DFT results

When Ge₃Sc₂Se₂Te₄ (space group R3m, #160) is calculated with rVV10 (remark: without LO-TO splitting), the maximum zone-center phonon frequency (no LO-TO splitting) is 245 cm⁻¹.
We ran PBEsol on KCsLiVTe₄ (space group I4̄, #82) (remark: without LO-TO splitting) and found that its maximum zone-center phonon frequency (no LO-TO splitting) is 320 cm⁻¹.
When MoSi₂C₃ (space group P6₃mc, #186) is calculated with MACE-MPA-0 (machine-learned potential) (remark: without LO-TO splitting), the maximum zone-center phonon frequency (no LO-TO splitting) is 718 cm⁻¹.
We ran SevenNet-l3i5 (machine-learned potential) on delta-AuSn (space group P63/mmc) (+1% uniaxial strain along [1-100]) (remark: without LO-TO splitting) and found that its maximum zone-center phonon frequency (no LO-TO splitting) is 109 cm⁻¹.
We ran rVV10 on Hf₂PtS₂Se₄ (space group P3m1, #156) (remark: without LO-TO splitting) and found that its maximum zone-center phonon frequency (no LO-TO splitting) is 300 cm⁻¹.
When FrInO₂ (space group I4̄2d, #122) (uniaxial strain ∥ [100]: +2%, transverse dimensions constant) is calculated with r²SCAN (remark: without LO-TO splitting), the maximum zone-center phonon frequency (no LO-TO splitting) is 678 cm⁻¹.
When MoCo (space group P4/mmm) is calculated with PBEsol (remark: without LO-TO splitting), the maximum zone-center phonon frequency (no LO-TO splitting) is 238 cm⁻¹.
When ordered Si₀.₅Ge₀.₅ (space group Amm2, #38) is calculated with HSE06 (remark: without LO-TO splitting), the maximum zone-center phonon frequency (no LO-TO splitting) is 484 cm⁻¹. When Si0.5Ge0.5 (diamond-type random alloy, Fd-3m) is measured, the highest zone-centre phonon is 490 cm⁻¹ (film, 300 K, Raman scattering).
We ran PBEsol on HfRuCuSi₂ (space group I4̄m2, #119) (remark: without LO-TO splitting) and found that its maximum zone-center phonon frequency (no LO-TO splitting) is 532 cm⁻¹.
We ran MACE-MPA-0 (machine-learned potential) on KBeAs (space group P6̄m2, #187) (remark: without LO-TO splitting) and found that its maximum zone-center phonon frequency (no LO-TO splitting) is 499 cm⁻¹.
When TaWCN (space group Pm, #6) is calculated with MACE-MPA-0 (machine-learned potential) (remark: without LO-TO splitting), the maximum zone-center phonon frequency (no LO-TO splitting) is 536 cm⁻¹.
We ran MACE-MPA-0 (machine-learned potential) on Ba₃HfZr₂O₉ (space group P3̄m1, #164) (remark: without LO-TO splitting) and found that its maximum zone-center phonon frequency (no LO-TO splitting) is 744 cm⁻¹.
When BaCa3Te4 (space group P4/mmm) is calculated with LDA (remark: without LO-TO splitting), the maximum zone-center phonon frequency (no LO-TO splitting) is 208 cm⁻¹.
We ran PET-MAD-S 1.6 (machine-learned potential) on Pb₂CdSn₂S₅ (space group R3̄m, #166) (ε_biax = +0.75% in the (0001) plane) (remark: without LO-TO splitting) and found that its maximum zone-center phonon frequency (no LO-TO splitting) is 249 cm⁻¹.
We ran PBEsol on Cs₂SrCdCl₆ (space group Fm3̄m, #225) (remark: without LO-TO splitting) and found that its maximum zone-center phonon frequency (no LO-TO splitting) is 282 cm⁻¹.
When CaLa₂Ga₃ (space group P4/mmm, #123) (uniaxial [001] strain of +2.4%) is calculated with PBEsol (remark: without LO-TO splitting), the maximum zone-center phonon frequency (no LO-TO splitting) is 175 cm⁻¹.